First-principles data

With PET-OMat-S+D3(BJ) (machine-learned potential), we obtain for Cd4Mn2Se3Te3 (Pm) (-2.4% biaxial strain in the (001) plane) a total energy per atom referenced to zero strain of 7.680 meV/atom and an avg. in-plane stress (+ = tension) of -1.699 GPa.
With DFT-PBEsol, we obtain for rock-salt RbF (Fm-3m) an average high-frequency dielectric constant of 2.143, an isotropically averaged refractive index n(λ → ∞) of 1.464 and a linear birefringence (e-ray index minus o-ray index) of 0.000. In the lab, RbF (Fm-3m) shows an electronic permittivity of 1.9 (NaCl type, infrared reflectivity oscillator fit) and a refractive index of 1.346 (at 10000 nm).
With DFT-r2SCAN, we obtain for AgGa (Pm-3m) a mean atomic volume of 17.4 Å³/atom. Experiment gives it a volume of 15.94 Å³/atom (diffraction).
With MEAM (force field), we obtain for Mn3Fe3Ni4 (P4/mmm) a Hill-averaged shear modulus G_H of 60.79 GPa, an E_Hill of 162.5 GPa, a C11 of 293.3 GPa, a C12 of 81.23 GPa, a C13 of 120.9 GPa and a C33 of 262.1 GPa.
Calculations on BiSbS3 (C2/m) with r²SCAN+D3(BJ) yield a mass per unit volume of 5.487 g/cm^3, a ⟨d_NN⟩ of 2.540 angstrom, an a of 14.40 angstrom, a b-axis lattice constant of 3.857 angstrom, a length of lattice vector c of 9.369 angstrom and a conventional unit cell angle β of 96.57 deg.
Calculations on BiSbTe2 (P3m1) with r²SCAN+rVV10 (remark: doubtful: so small a gap may close between the k-points) yield a calculated energy band gap of 0.02 eV.
With DFT-PBE, we obtain for PtF2 (platinum difluoride) (P4_2/mnm) (remark: doubtful: it relaxed to a cell whose proportions differ from the given one's by over 8%) a DOS near E_F (about ±0.2 eV) of 0.768 states/eV per atom.
With RPBE, we obtain for cuprite (copper(I) oxide) a bulk modulus B_0 of 104 GPa. As measured, it has a bulk modulus of 105.7 GPa (Cu2O type, 293 K, adiabatic, Hill average from single-crystal elastic constants, ultrasonic pulse).
Calculations on Mg2SnGeO6 (Cm) (-1.6% biaxial strain in the (100) plane) with DFT-PBEsol yield an a of 12.98 angstrom, a b-axis lattice constant of 3.098 angstrom, a length of lattice vector c of 5.898 angstrom, a mass per unit volume of 4.791 g/cm^3, a ⟨d_NN⟩ of 1.865 angstrom and a smallest first-neighbour distance of germanium of 1.713 angstrom.
With DFT-PBE, we obtain for Ge2Si5C (Pm) a mean atomic volume of 18.4 Å³/atom.
With DFT-PBE, we obtain for SnGeO2S2 (Cmmm) (remark: doubtful) a DOS near E_F (about ±0.2 eV) of 0.130 states/eV per atom.
With LAK, we obtain for AlB7N8 (Imm2) (remark: doubtful: it includes the strain energy of another functional's geometry) a formation energy of -1.12 eV per atom.
With DFT-PBEsol, we obtain for ordered Zr0.75Hf0.25O2 (P-4m2) (-1% biaxial strain in the (001) plane) a mean atomic volume of 10.8 Å³/atom.
Calculations on MgZn2Se3 (P3m1) with WC yield a directionally averaged hole effective mass (harmonic mean) of 0.278 m_e.
Calculations on PbAl2SnO6 (Imm2) with DFT-PBE yield a formation energy of -2.04 eV per atom.
Calculations on ordered Hf0.5Zr0.5N (Pmmn) with DFT-PBEsol yield a DOS near E_F (about ±0.2 eV) of 0.265 states/eV per atom.